Simulation summary

FeCo₂Ni₂ (No. 160), -0.75% biaxial strain in the (0001) plane | r2SCAN meta-GGA | magnetic moment per atom: 1.5 Bohr magnetons per atom
TiMnCo₄Pb₂ (No. 129) | AM05 | magnetic moment per atom: 0.9 Bohr magnetons per atom
GdYSb₂ (No. 166) | r2SCAN meta-GGA | magnetic moment per atom: 1.7 Bohr magnetons per atom
Ba₂NiF₆ (No. 164) | rMGGAC | magnetic moment per atom: 0.2 Bohr magnetons per atom
MnIr3Pd (Imm2) | DFT-LDA (remark: not the ground state) | magnetic moment per atom: 0.2 Bohr magnetons per atom
Fe3SnS2 (P63/mmc) | r²SCAN+rVV10 | magnetic moment per atom: 1.4 Bohr magnetons per atom
CrHfF₆ (No. 139), spins alternating (101) planes | r2SCAN meta-GGA | magnetic moment per atom: 0.0 Bohr magnetons per atom
BaGd₂Se₃ (No. 164), on the lattice of BaLa2Se3 | r2SCAN meta-GGA | magnetic moment per atom: 2.4 Bohr magnetons per atom
Ba2MnO3 (P-3m1), at 16 GPa | DFT (PBEsol) | magnetic moment per atom: 0.8 Bohr magnetons per atom
Ru₂Ir₉Co (No. 123), -0.5% biaxial strain in the (100) plane | optPBE-vdW (remark: doubtful) | magnetic moment per atom: 0.0 Bohr magnetons per atom
monoclinic perovskite BiMnO₃ (No. 15), spins alternating (100) planes | HSE06 hybrid DFT | magnetic moment per atom: 0.2 Bohr magnetons per atom [measured: BiMnO3 (monoclinic distorted perovskite, C2/c): saturation moment per atom = 0.72 μB (ceramic, 5 K, magnetometry)]
K₂NiPbO₄ (No. 10) | HSE06 hybrid DFT | magnetic moment per atom: 0.2 Bohr magnetons per atom